DFT results

Compound & Space group & Case & Method & Remark & Result & lab value \\
\hline
HgTaPd & P4/nmm & lattice parameters set to HgHfPd values & r2SCAN & without LO-TO splitting & ω_max(Γ) 161 cm⁻¹ & - \\
Mg2CdSe2Te & Cmc21 & - & PET-MAD-S 1.6 (machine-learned potential) & - & volume 29.3 Å3/atom & - \\
Sr2CaInO & P4/mmm & - & HSE06 & - & E_form -1.36 eV per atom & - \\
Cu3In & Pm-3m & - & OFR2 & - & volume 13.6 Å3/atom & - \\
ordered Mg0.5Zn0.5I & P63/mmc & - & LDA & - & hole effective mass mh* harmonically averaged over directions 1.194 m0 & - \\
SrTiCl6 & R-3m & - & PET-MAD-S 1.6 (machine-learned potential) & - & volume 33.5 Å3/atom & - \\
LaAuPd2 & R3m & on the lattice of LaAuCu2 & PBEsol+SOC & - & DOS within ~0.2 eV of EF 0.590 states/eV per atom & - \\
W2Mo4CoRu3 & Amm2 & - & PBEsol & - & magnetic moment 0.18 μB/atom & - \\
Sn3Ge8Pb & P3m1 & (11-20) plane strained biaxially by -2.25% & rev-vdW-DF2 & - & softest optical mode frequency at q = 0 (negative if unstable) 21.25 cm⁻¹ & - \\
HfTi2WN4 & Pmm2 & - & SevenNet-0 (machine-learned potential) & - & B0 299 GPa & - \\
Ge & Cmcm & - & PBEsol & - & Debye temperature derived from elastic moduli 314.9 K & Ge (3-layer polytype, Fd-3m): Debye temperature 360 K (calorimetric, fitted where Cm = half of 3R) \\
Cd4SbAs3Br4 & Cm & - & rVV10 & - & Voigt–Reuss–Hill shear modulus 11.65 GPa; VRH-averaged elastic modulus E 28.61 GPa; highest zone-center phonon frequency of the computed cell 234.6 cm⁻¹; Poisson's ratio (Hill) 0.228; polycrystalline longitudinal sound velocity 2.515 km s⁻¹; polycrystalline shear wave velocity 1.493 km s⁻¹ & - \\
Sn2HfSiO8 & Imm2 & - & PBEsol & - & computed lowest direct band-gap energy E_dir 2.024 eV & - \\
Zr2Pt2GePb & R3m & - & PBEsol & doubtful & ⟨ε∞⟩ 18.78; direction-averaged n(0) 4.334 & - \\
WNbSiN & Pmm2 & - & r2SCAN & - & resistivity ρ at 300 K 28.8 μΩ-cm & - \\
LiRhSe2 & R-3m & - & MS0 & - & effective mass of electrons 0.62 m0 & - \\
BaRh3Al2 & P6/mmm & lattice parameters set to BaRh3Sn2 values & r2SCAN & - & computed energy gap 0.00 eV & - \\
scandium monogermanide & Cmcm & (001) plane strained biaxially by +0.8% & r2SCAN & without LO-TO splitting & ω_max(Γ) 262 cm⁻¹ & - \\
Ga6Se5S & P3m1 & +0.8% [1-100] uniaxial strain & PET-OMAD-S+D3(BJ) (machine-learned potential) & - & elastic strain energy 0.417 meV/atom; uniaxial normal stress (compression negative) 0.715 GPa & - \\
WO3 & P-421m & +1.5% biaxial strain in the (001) plane, other dimensions held & PBEsol & - & softest optical mode frequency at q = 0 (negative if unstable) 67.04 cm⁻¹ & - \\
RbPbIrH6 & F-43m & - & LC-ωPBE & doubtful: the cell is unstable against strain in DFT & elastic stiffness constant C11 64.29 GPa; elastic stiffness constant C12 27.41 GPa; elastic stiffness constant C44 -100.8 GPa & - \\
W2GeSi3 & Cm & - & r2SCAN+SOC & - & E_form -0.16 eV per atom & - \\
Mg2BeSe3 & Cc & - & MACE-MPA-0 (machine-learned potential) & - & B0 54 GPa & - \\
ZrTiGeS6 & P3m1 & - & GW (G0W0 from HSE06) & - & computed lowest direct band-gap energy E_dir 1.691 eV & - \\
Sr2TaNbF14 & Pm & -0.75% biaxial strain in the (001) plane & r2SCAN & - & softest optical mode frequency at q = 0 (negative if unstable) 41.14 cm⁻¹; ⟨ε∞⟩ 2.445; direction-averaged n(0) 1.564 & - \\
FrCsAt2 & P4/mmm & (001) plane strained biaxially by +1.6% & PBEsol & without LO-TO splitting & ω_max(Γ) 50 cm⁻¹ & - \\
VWCN & Amm2 & - & r2SCAN+SOC & - & E_form -0.66 eV per atom & - \\
Mn2FeGa & F-43m & (001) plane strained biaxially by -3%, remaining dimensions unchanged & HSE06 & - & magnetic moment 2.80 μB/atom & unstrained Mn2FeGa (tetragonal Heusler (D0_22-type), I4/mmm): saturation moment per atom 0.1775 μB (5 K, magnetometry) \\
PdNi2AgIn2 & Cmmm & - & rMS-RPBEl & - & E_form -0.05 eV per atom & - \\
ordered Sn2.5Ge0.5Si2C & Cm & (001) plane strained biaxially by +1% & PBEsol & - & softest optical mode frequency at q = 0 (negative if unstable) 55.50 cm⁻¹ & - \\
ordered MgSe0.25Te0.75 & I-42m & (001) plane strained biaxially by -1.6% & r2SCAN & - & static dielectric constant ε0 7.2 & - \\
TiSnO4 & I41/amd & - & PET-MAD-S 1.6 (machine-learned potential) & - & volume 12.1 Å3/atom & - \\